Q: What does derived from AMSET without the carriers' screening of phonons (r²SCAN's bands fitted to HSE06's, with spin-orbit coupling), and from the phonons' Boltzmann equation (r²SCAN+U) give for La2MgNiO6 (space group R-3, No. 148)?
A: The peak figure of merit with holes at 600 K for the lattice scaled from 300 K is 0.154.

Q: What does r²SCAN give for NbRuB(311) surface (space group Pmma, No. 51)?
A: The surface energy is 2.79 J/m².

Task: estimate the Boltzmann equation in r²SCAN result for Ca2AgCoN2 (space group Pmmm, No. 47).
Answer: share of the lattice thermal conductivity that is tunnelling between modes in r2SCAN at 300 K 4.10 % and mean width of the phonons, as a share of their frequency, in r2SCAN at 300 K 3.4 %

Q: What does r²SCAN+rVV10 give for K2ZrTeO6 (space group Fm-3m, No. 225)?
A: The largest acousto-optic figure of merit for longitudinal sound is 1.76 10⁻¹⁵ s³/kg, the largest Brillouin figure n⁷p²/ρv is 32.6 10⁻⁹ m² s/kg, the change of the mean refractive index with pressure is -2.70 10⁻³ per GPa and the largest stress-optic coefficient is 4.43 per TPa.

Q: What does HSE06 give for Cu2CdSiS4 (space group I-42m, No. 121)?
A: The calculated band gap is 2.37 eV.
As measured, Cu2CdSiS4 (Pmn21) has an optical gap of 2.52 eV (at an unstated temperature, by diffuse reflectance spectroscopy).

Task: estimate the r²SCAN with independent particles and r²SCANh's gap, at 589 nm result for layered lithium niobite (gap: own, wavelength: 589, thickness: 500).
Answer: refractive index at 589 nm, if that lies below the direct gap 3.127 and birefringence at 589 nm, if that lies below the direct gap 1.360

Q: What does DD-RSH-CAM with spin-orbit coupling give for M-fergusonite lutetium niobate?
A: The calculated band gap is 6.30 eV.

Q: What does PBE0, of the electrons alone, at long wavelengths give for BaCu2O2 (space group I41/amd, No. 141)?
A: The birefringence is 0.013 and the refractive index is 2.159.

Q: What does r²SCAN give for BeSnAsP (space group I212121, No. 24)?
A: The magnetic moment is 0.00 μB per atom.

Q: What does r²SCAN+rVV10 give for ordered Mg0.75Cd0.25Se (space group P-43m, No. 215)?
A: The lattice thermal conductivity in its best direction at 300 K by the Boltzmann equation in r2SCAN is 8.50 W/(m K) and the rise in the lattice thermal conductivity in r2SCAN with dispersion forces at 300 K with one isotope of each element is 4.3 %.

Q: What does HSE06 give for zircon-type NbBO4?
A: The volume is 8.8 Å³ per atom.
As measured, it has a volume of 8.81 Å³/atom (diffraction).

Q: What does r²SCAN give for DyPt2Si2(201) surface (space group P4/nmm, No. 129)?
A: The surface energy is 1.46 J/m².

Q: What does r²SCAN give for Sc3Cu4Ga4 (space group Immm, No. 71)?
A: The density is 6.29 g/cm³, the energy above competing phases is 38 meV/atom, the cohesive energy is 4.01 eV/atom and the states at Fermi level is 0.65 per eV per atom.

Q: What does r²SCAN give for WAs14O24(001) surface (space group P1, No. 1)?
A: The surface energy is 0.07 J/m².

Q: What does r²SCAN+U give for double perovskite LiLa2MoO6?
A: The largest atomic moment is 0.51 μB, the magnetisation is 0.09 T and the lead of parallel spins over the best other order is 1 meV per magnetic atom.

Task: estimate the r²SCAN+rVV10 result for CoPdSb2(01-11) surface (space group P-3m1, No. 164).
Answer: surface energy 1.29 J/m²